Simulation summary

With OFR2, we obtain for Tl₂Te (thallous telluride) (C2/c) a mean atomic volume of 32.9 Å^3/atom. Experimentally, it has a volume of 32.68 Å³/atom (293 K, diffraction).
With PET-MAD (a learned potential that was trained on r2SCAN), at its own relaxed structure and not DFT's, we obtain for cubic zirconium(IV) carbide a mean atomic volume of 13.2 Å^3/atom. Experimentally, it has a volume of 12.98 Å³/atom (298 K, diffraction).
With rev-vdW-DF2, we obtain for cubic caesium lead chloride (Pm-3m) a mean atomic volume of 36.2 Å^3/atom. In experiments on CsPbCl3 (Pm-3m), the volume is 35.22 Å³/atom (diffraction).
Calculations on BaMnF₄ (barium manganese tetrafluoride) (Cmc2₁) with r2SCAN+D3 yield a mean atomic volume of 15.7 Å^3/atom. Experimentally, it has a volume of 16.13 Å³/atom (296 K, diffraction).
Calculations on rutile iron difluoride (P4₂/mnm) with BEEF-vdW yield a mean atomic volume of 12.9 Å^3/atom. Experimentally, it has a volume of 12.17 Å³/atom (diffraction).
Calculations on Cs2AgBiCl6 double perovskite (Fm-3m) with optB88-vdW yield a mean atomic volume of 31.5 Å^3/atom. In the lab, it shows a volume of 31.43 Å³/atom (293 K, diffraction).
Calculations on Ba3ThSe7 (Imm2) with vdW-DF2 yield a mean atomic volume of 34.7 Å^3/atom.
Calculations on In(OH)3 (R-3) with PBE yield a mean atomic volume of 9.3 Å^3/atom.